DFT results

Na2MgTiS4 in I-42m was studied in PET-MAD-S 1.6+D3(BJ) (machine-learned potential), where its volume per atom equals 20.1 Å³ per atom.
Within DFT (PBEsol), Mo1 Pd3 Si2 in P4/mmm, no. 123 is found to have a volume per atom of 14.0 Å³ per atom.
Au1 Pb1 Y1 in P6₃/mmc, no. 194 was studied in HSE12s+SOC, where its wavenumber of the lowest-lying optical phonon at the Brillouin zone centre (negative if imaginary) equals -96.73 1/cm.
Mn1 Pd6 V1 in P4/mmm, no. 123 was studied in DFT (PBEsol), where its c13 equals 169.8 GPa, its c33 equals 275.4 GPa, its c44 equals 127.6 GPa, its max. atomic spin moment ms equals 3.958 μ_B, its Voigt-Reuss-Hill Poisson ratio ν_VRH equals 0.311 and its aggregate compressional wave velocity VP equals 5.389 km/s.
C₁₆H₂₄Br₄CuN₂ in C2, no. 5 was studied in optB86b-vdW+U, where its max. atomic spin moment ms equals 0.458 μ_B.
t-HfO₂ was studied in AK13 (remark: doubtful), where its harmonic average of the effective mass of holes over crystal directions equals 1.886 m_0.
Within DFT (r2SCAN), orthoenstatite-type MgGeO₃ (-2.25% biaxial strain in the (001) plane) is found to have an electron band mass of 0.39 m_0.
Within MS-B86bl, BeZn3Se4 in P-43m (+3% uniaxial strain along [001]) is found to have a harmonic average of the effective mass of holes over crystal directions of 0.339 m_0, an E_strained − E_unstrained of 5.052 meV/atom and a σ (uniaxial, tension positive) of 2.093 GPa.
AuNiIn2 in P3m1 was studied in DFT (PBEsol) (remark: doubtful), where its ⟨vF⟩ equals 5.435 10⁵ m/s.
As3 Be2 Bi1 Si2 in C2, no. 5 was studied in TPSS, where its strong optical absorption onset E_onset at 10 μm⁻¹ equals 1.952 eV, its optical reflectance for 589 nm light equals 42.98 %, its index of refraction at 589 nm equals 4.676, its imaginary refractive index (589 nm) equals 0.765, its index of refraction at 193 nm equals 1.271 and its imaginary refractive index (193 nm) equals 2.642.
Within r2SCAN+rVV10, F8 Ge2 Zr1 in C2/m, no. 12 (-0.5% uniaxial strain along [010]) is found to have a volume per atom of 14.8 Å³ per atom.
Ag1 Co4 Cu1 in Amm2, no. 38 was studied in BLYP, where its density of states N(E) averaged over approximately EF ± 0.2 eV equals 1.070 states/eV per atom, its spin polarization near the Fermi level equals -71.97 % and its max. atomic spin moment ms equals 1.669 μ_B.
OF2 in P42/mnm was studied in rev-vdW-DF2, where its volume per atom equals 13.1 Å³ per atom.
Ag1 V8 in I4/mmm, no. 139 was studied in PET-MAD-S 1.6 (machine-learned potential), where its Voigt–Reuss–Hill shear modulus equals 47.92 GPa, its isotropic Young's modulus in the Voigt–Reuss–Hill (VRH) scheme equals 130.3 GPa, its c11 equals 217.1 GPa, its c12 equals 114.3 GPa, its c13 equals 126.0 GPa and its c33 equals 226.6 GPa.
As measured, unstrained Ba2BiSbO6 (R-3) has a = 6.057, c = 14.781 Å (diffraction). Ba2BiSbO6 in R-3 (-0.5% biaxial strain in the (0001) plane) was studied in hybrid DFT (HSE06), where its a equals 6.037 Å, its unit-cell edge length c equals 14.77 Å, its D_calc equals 7.493 g/cm³, its mean nearest-neighbor separation equals 2.176 Å, its minimum first-shell distance around Ba equals 2.741 Å and its longest Ba–X distance (X = first-shell neighbor) equals 2.741 Å.
Ga4 Nb3 Ti1 in Pmm2, no. 25 (+1% biaxial strain in the (001) plane) was studied in DFT (r2SCAN), where its longest Nb–X distance (X = first-shell neighbor) equals 3.225 Å and its εzz (z normal to the (001) plane) equals -0.646 %.
Ga1 O3 Y1 in P4mm, no. 99 was studied in rev-vdW-DF2, where its calculated smallest direct gap equals 3.341 eV.
Nb11 W1 in Cmmm, no. 65 was studied in DFT (r2SCAN), where its bulk elastic modulus equals 184 GPa.
Within PET-MAD-S 1.6 (machine-learned potential), Al2 Mg1 Pd5 in I4/mmm, no. 139 is found to have a ΔHf of -0.80 eV atom⁻¹.
As3 Mg2 Sb1 in Cmc2₁, no. 36 was studied in PET-OMat-S+D3(BJ) (machine-learned potential), where its bulk elastic modulus equals 48 GPa.
Within vdW-DF2, Ge1 Sn1 Te4 in Cmc2₁, no. 36 is found to have a density of states N(E) averaged over approximately EF ± 0.4 eV of 0.415 states/eV per atom.
Within HSE06+D3(BJ), S1 Se3 Sn3 Te2 in P3m1, no. 156 (P3m1 order with 0% unlike pairs) is found to have a density of states N(E) averaged over approximately EF ± 0.4 eV of 0.129 states/eV per atom.
Within hybrid DFT (HSE06), Nb₂GaC MAX phase in P6₃/mmc, no. 194 (+0.5% uniaxial strain along [0001]) is found to have a volume per atom of 14.3 Å³ per atom.
Au8 In1 Zn2 in C2/m, no. 12 was studied in DFT (r2SCAN), where its ΔHf equals -0.15 eV atom⁻¹.